First-principles data

Within r2SCAN+D4, CuLaOI$_{2}$ (No. 129) is found to have a volume of 26.8 Å³/atom.
MgSrHF$_{3}$ (No. 36) was studied in DFT (r2SCAN), where its volume equals 13.3 Å³/atom.
Within r2SCAN+rVV10, PbBrCl$_{3}$ (No. 14) is found to have a volume of 28.2 Å³/atom.
Within r2SCAN+rVV10, NbO$_{4}$Cl (No. 9) is found to have a volume of 14.7 Å³/atom.
Measurements on ZrNCl (R-3m) find a volume of 17.29 Å³/atom (diffraction). β-ZrNCl was studied in r2SCAN+D4, where its volume equals 17.5 Å³/atom.
Pb$_{2}$La$_{2}$SrAs$_{4}$ (No. 164) was studied in r2SCAN+rVV10, where its volume equals 29.9 Å³/atom.
Ti$_{2}$LaRbO$_{6}$ (No. 38) was studied in DFT (r2SCAN), where its volume equals 12.3 Å³/atom.
Within r2SCAN+rVV10, Zn$_{2}$TeI$_{2}$ (No. 119) is found to have a volume of 33.0 Å³/atom.